Calculated properties

| formula | space group | case | theory | result | measured |
|---|---|---|---|---|---|
| orthorhombic ZnMgO<sub>2</sub> | Pmma | - | PBE+D3(BJ) | lattice constant a 4.317 Å; cell parameter along the b axis 3.489 Å; cell parameter along the c axis 6.006 Å; D<sub>calc</sub> 4.467 g/cm³; nearest-neighbor distance averaged over all atoms 2.001 Å; minimum distance from O to its nearest neighbors 1.992 Å | - |
| monoclinic Sn<sub>3</sub>HfO<sub>8</sub> | Pm | ε_[100] = +1.6%, uniaxial | DFT-PBE | lattice constant a 6.017 Å; cell parameter along the b axis 4.002 Å; cell parameter along the c axis 9.493 Å; D<sub>calc</sub> 4.814 g/cm³; nearest-neighbor distance averaged over all atoms 1.996 Å; minimum distance from O to its nearest neighbors 1.927 Å | - |
| NbW2Mo3S6Se6 | P-62m | +3% uniaxial strain along [0001] | rev-vdW-DF2 | lattice constant a 5.648 Å; cell parameter along the c axis 12.91 Å; D<sub>calc</sub> 6.586 g/cm³; nearest-neighbor distance averaged over all atoms 2.482 Å; minimum distance from W to its nearest neighbors 2.426 Å; longest center-to-vertex distance in the W coordination polyhedron 2.426 Å | - |
| TiVO4 | Cm | - | DFT-PBE | lattice constant a 12.12 Å; cell parameter along the b axis 3.750 Å; cell parameter along the c axis 6.538 Å; D<sub>calc</sub> 3.797 g/cm³; nearest-neighbor distance averaged over all atoms 1.832 Å; lattice parameter β (conventional cell) 106.6 ° | - |
| tetragonal HfSi<sub>4</sub>C<sub>3</sub>Ge<sub>2</sub> | I-4m2 | ε_[001] = -1%, uniaxial | DFT-PBEsol | lattice constant a 3.399 Å; cell parameter along the c axis 25.75 Å; D<sub>calc</sub> 5.271 g/cm³; nearest-neighbor distance averaged over all atoms 2.035 Å; minimum distance from Si to its nearest neighbors 1.906 Å; longest center-to-vertex distance in the Si coordination polyhedron 1.965 Å | - |
| monoclinic MoW<sub>2</sub>Si<sub>6</sub> | C2/m | - | DFT-PBE | lattice constant a 8.498 Å; cell parameter along the b axis 3.226 Å; cell parameter along the c axis 9.671 Å; D<sub>calc</sub> 8.558 g/cm³; nearest-neighbor distance averaged over all atoms 2.605 Å; lattice parameter β (conventional cell) 112.3 ° | - |
| zirconium carbosulfide MAX phase | P6<sub>3</sub>/mmc | P = 5 GPa | DFT-PBEsol | lattice constant a 3.356 Å; cell parameter along the c axis 12.02 Å; D<sub>calc</sub> 6.415 g/cm³; nearest-neighbor distance averaged over all atoms 2.377 Å; minimum distance from C to its nearest neighbors 2.291 Å; longest center-to-vertex distance in the C coordination polyhedron 2.291 Å | Zr2CS (P63/mmc) at ambient pressure: a = 3.41, c = 12.148 Å (powder XRD), density = 6.2 g/cm³ |
| MoHfP2 | P-3m1 | - | DFT-PBE | lattice constant a 3.316 Å; cell parameter along the c axis 6.758 Å; D<sub>calc</sub> 8.678 g/cm³; nearest-neighbor distance averaged over all atoms 2.521 Å; minimum distance from Mo to its nearest neighbors 2.488 Å; longest center-to-vertex distance in the Mo coordination polyhedron 2.488 Å | - |
| GaAlNP | P3m1 | -1% biaxial strain in the (0001) plane | DFT (LDA) | lattice constant a 3.420 Å; cell parameter along the c axis 11.40 Å; D<sub>calc</sub> 4.075 g/cm³; nearest-neighbor distance averaged over all atoms 2.041 Å; minimum distance from Ga to its nearest neighbors 1.962 Å; longest center-to-vertex distance in the Ga coordination polyhedron 2.308 Å | - |
| tetragonal PbSnBa<sub>2</sub>O<sub>6</sub> | I4/mmm | - | DFT (r2SCAN) | lattice constant a 5.969 Å; cell parameter along the c axis 8.438 Å; D<sub>calc</sub> 7.694 g/cm³; nearest-neighbor distance averaged over all atoms 2.255 Å | - |
| α-mercurous molybdate | - | ε_[001] = +2.4%, uniaxial | r2SCAN+rVV10 | lattice constant a 8.685 Å; cell parameter along the b axis 11.48 Å; cell parameter along the c axis 5.013 Å; D<sub>calc</sub> 8.223 g/cm³; nearest-neighbor distance averaged over all atoms 1.914 Å; minimum distance from O to its nearest neighbors 1.747 Å | - |
| cubic Al<sub>2</sub>Gd<sub>3</sub>Sb<sub>3</sub>P<sub>6</sub> | I-43m | - | PBE+U | lattice constant a 11.40 Å | - |
| trigonal Pt<sub>2</sub>S<sub>3</sub>Se | P3m1 | P = 1 GPa | PBE+D3(BJ) | lattice constant a 3.590 Å; cell parameter along the c axis 10.07 Å; D<sub>calc</sub> 8.349 g/cm³; nearest-neighbor distance averaged over all atoms 2.413 Å; average nearest-neighbor distance at the 6-coordinate Pt site 2.420 Å | - |
| tetragonal VZrTe<sub>8</sub> | P422 | ε_[110] = -1%, uniaxial | DFT-PBEsol | lattice constant a 6.406 Å; cell parameter along the c axis 6.907 Å; D<sub>calc</sub> 6.813 g/cm³; nearest-neighbor distance averaged over all atoms 2.825 Å; minimum distance from Te to its nearest neighbors 2.813 Å; longest center-to-vertex distance in the Te coordination polyhedron 2.936 Å | - |
| orthorhombic Sc<sub>5</sub>Y<sub>3</sub>N<sub>8</sub> | Cmm2 | - | DFT (LDA) | lattice constant a 6.475 Å; cell parameter along the b axis 9.200 Å; cell parameter along the c axis 6.497 Å; D<sub>calc</sub> 5.179 g/cm³; nearest-neighbor distance averaged over all atoms 2.247 Å | - |
| orthorhombic HfAl<sub>2</sub>SrO<sub>6</sub> | Imm2 | - | DFT-PBE | lattice constant a 5.377 Å; cell parameter along the b axis 7.509 Å; cell parameter along the c axis 5.250 Å; D<sub>calc</sub> 6.519 g/cm³; nearest-neighbor distance averaged over all atoms 1.971 Å; minimum distance from Sr to its nearest neighbors 2.317 Å | - |